Q: What does PBEsol give for a neutral missing O atom (site 1 of 3) in monoclinic YLaO3 (C2/m) (30-atom cell)?
A: The mean outward shift of the defect site's first shell of neighbours is 0.018 Å and the largest shift of a host atom is 0.100 Å.

Q: What does r²SCAN give for MgCd2ZnO4 (Pmmm) (remark: doubtful: the cell and its end members may not have kept one structure)?
A: The energy of mixing from Mg3ZnO4 and Cd3ZnO4 in the Pmmm structure is 102.6 meV/atom.

Q: What does PBEsol give for the (100) surface of orthorhombic ZnGeN2 (Pna21) (5.4 Å film)?
A: The ionization energy is 5.77 eV.

Q: What does WC give for the (10-10) surface of trigonal Sn2CdTe3 (P-3m1) (3.9 Å film)?
A: The ionization energy is 4.48 eV.

Task: estimate the PBEsol result for a neutral Al interstitial in GaAl4As5 (Cm) (30-atom cell, from the pure elements) (remark: doubtful: it includes the strain energy of another functional's geometry).
Answer: formation energy 3.00 eV

Q: What does r²SCAN give for monoclinic BiCdS2Br (C2/m)?
A: The volume is 25.4 Å³ per atom.
When it is measured, the volume is 24.94 Å³/atom (293 K, diffraction).

Task: estimate the LDA result for a neutral Ge self-interstitial in monoclinic ordered Ge0.75Si0.25 (C2/m) (under +1% of biaxial strain in the (11-20) plane, 32-atom cell, Si-rich) (remark: doubtful).
Answer: formation energy 2.57 eV

Task: estimate the PBEsol result for rhombohedral CuCoSi4 (R-3m).
Answer: density of states within about 0.4 eV of the Fermi level 0.286 states/eV per atom

Q: What does PBE give for the (100) surface of tetragonal CuLaOSe (P4/nmm) (6.0 Å film)?
A: The electron affinity is 2.19 eV.

Task: estimate the PBEsol result for the (11-20) surface of hexagonal VGaC2 (P63mc) (6.6 Å film).
Answer: surface energy 1.97 J/m²

Q: What does PBEsol give for the (11-20) surface of ThPb (R-3m) (3.5 Å film)?
A: The surface energy is 1.07 J/m².

Task: estimate the PBEsol result for the (100) surface of matlockite-type PbFBr (8.3 Å film).
Answer: electron affinity 3.19 eV